Lattice constant c: calculated and measured

V2C (P-3m1): calculated: r2SCAN 4.502 Å; PBEsol 4.479 Å; PBE 4.523 Å | expt.: 4.587 Å (Mo2C type); 4.597 Å (Mo2C type, pseudohexagonal)
CsAlF4 (P-62m): calculated: r2SCAN 3.716 Å | expt.: 3.713 Å (diffraction)
HfVGe (I4/mmm): calculated: PBE 14.42 Å | expt.: 14.34 Å; 14.346 Å (powder X-ray diffraction)
K2Si4O9 (P63/m): calculated: PBE0 9.534 Å; LDA 9.486 Å; r2SCAN+D4 9.518 Å; r2SCAN 9.531 Å; HSE06 9.534 Å; rev-vdW-DF2 9.594 Å; PBEsol 9.567 Å; RPBE 9.699 Å | expt.: 9.51 Å (diffraction)
nitratine (NaNO3) (R-3c): calculated: LDA 15.51 Å; r2SCAN 16.26 Å; PBE 17.04 Å; HSE06 16.83 Å; PBEsol 16.44 Å | expt.: 16.82 Å (calcite type, 298 K)
gamma-InSe: calculated: PBE 27.87 Å; r2SCAN 26.1 Å; PBEsol 25.29 Å; PBE+D3(BJ) 24.91 Å; LDA 24.39 Å; r2SCAN0 26 Å; r2SCAN+D3(BJ) 25.31 Å; HSE06 27.36 Å | expt.: 24.96 Å (rhombohedral, X-ray diffraction); 24.85 Å (rhombohedral)
KBS2 (R-3c): calculated: HSE06 8.642 Å | expt.: 8.424 Å (diffraction)
MnGaGe (P4/nmm): calculated: PBE 5.873 Å; PBEsol 5.753 Å; r2SCAN 5.896 Å | expt.: 5.895 Å (Cu2Sb type)